Computed values

Compound  Space group  Functional  Average volume per atom [Å3/atom]  expt.
iron(III) oxide-hydroxide  R3m  r2SCAN  9.1  FeO(OH) (Cmc21): volume 9.31 Å³/atom (diffraction)
PdTa2Se5  C2/m  r2SCAN  21.8  -
Cs5AuTe2  R-3m  PBE  61.5  -
USbS  P4/nmm  PBE  23.3  -
BaRu2O5F2  C2  r2SCAN  13.7  -
rhombohedral rubidium germanium triiodide  -  r2SCAN+rVV10  41.2  RbGeI3 (Pm-3m): volume 43.07 Å³/atom (diffraction)
K3Al2F9  P4/mmm  r2SCAN  14.2  -
Cs2TaBr4F2  C2/m  r2SCAN+rVV10  31.7  -
NaCdTl  Cmcm  r2SCAN  26.9  -
LiBaP7  R3m  r2SCAN  27.3  -
RbLiO  Pnma  HSE06  17.0  volume 17.11 Å³/atom (diffraction)
Na2CuCl2F2  I4/mmm  r2SCAN+rVV10  16.1  -
GdPtCu3Be  P-6m2  r2SCAN  15.0  -
ScBe3As3  P63/mmc  r2SCAN+rVV10  16.5  -
Gd4O5F2  R-3m  r2SCAN  14.0  -
Ca2Si  Fm-3m  r2SCAN  30.6  -
Ca2HgSn  Fm-3m  PBE  28.5  -
LaSeS  P21/c  r2SCAN  25.1  -
Cs2FeAuBr6  I4/mmm  r2SCAN+rVV10  31.0  -
Li7Fe2O2Cl9  Immm  r2SCAN+U+rVV10  16.5  -
Ba4O3F2  C2/m  r2SCAN  23.4  -
potassium fluorogermanate  P-3m1  r2SCAN  14.0  volume 14.13 Å³/atom (diffraction)
MnGaAl  I4mm  r2SCAN  14.5  -
TiVC2  P63/mmc  r2SCAN  9.5  -